First-principles data

r2SCAN gives orthorhombic yttrium cobalt iridium boride (YCoIr<sub>2</sub>B<sub>2</sub>) in Cmmm, No. 65 (spin polarisation off) a shear modulus of 134 GPa and a Young's modulus of 342 GPa. vdW-DF3-opt2 predicts that triclinic mercury platinum iodide (Hg<sub>2</sub>PtI<sub>6</sub>) in P-1, No. 2 has a volume of 36 Å³/atom. r2SCAN predicts that KBeSbF6 in P21 has a formation energy of -3.0 eV/atom. r2SCAN+U predicts that orthorhombic perovskite CaCoO3 in Pnma has a bulk modulus of 124 GPa. r2SCAN predicts that RbAlF4 in P4/mbm has a calculated band gap of 8.2 eV. r2SCAN gives LiSr4B3N6 in Im-3m a formation energy of -1.3 eV/atom. r2SCANh predicts that rhombohedral BaPb<sub>2</sub>TeO<sub>6</sub> in R3, No. 146 has a magnetic moment of 0.0 μB/atom. In experiments on RbTaO3 (C2/m), the volume is 16.53 Å³/atom (diffraction). r2SCANh predicts that orthorhombic rubidium tantalum oxide (RbTaO<sub>3</sub>) in Amm2, No. 38 has a volume of 13 Å³/atom.